Simulation summary

Task: estimate the HSE result for monoclinic Y2Ba2O5 (#14) (at the lattice parameters of Ba2Bi2O5) (remark: doubtful: a control may not isolate what it is meant to, or may not be quite as described).
Answer: threshold energy for strong absorption (10 per micrometer) 5.251 eV, reflectance (589 nm) 10.66 %, index of refraction at 589 nm 1.970, index of refraction at 193 nm 2.637 and k at 193 nm 0.641

Q: What does HSEsol give for B20 AlPt (#198) (uniaxial strain ∥ [110]: +1.5%)?
A: The calculated E_gap is 0.0 eV.
As measured, unstrained AlPt (P213) has a band gap of 0 eV (a metal, no gap).

Task: estimate the HSE06+D3 result for C3H9ClSn (P21/m) (at 1 GPa).
Answer: distance from hydrogen to the furthest atom in its first coordination sphere 1.087 Å and volume strain εV -9.676 %

Q: What does PET-OMAD-S+D3(BJ) (machine-learned potential) give for trigonal Hg3Mg3Se4Te2 (#156)?
A: The min. optical phonon freq. at Γ (imag. as negative) is 11.33 1/cm.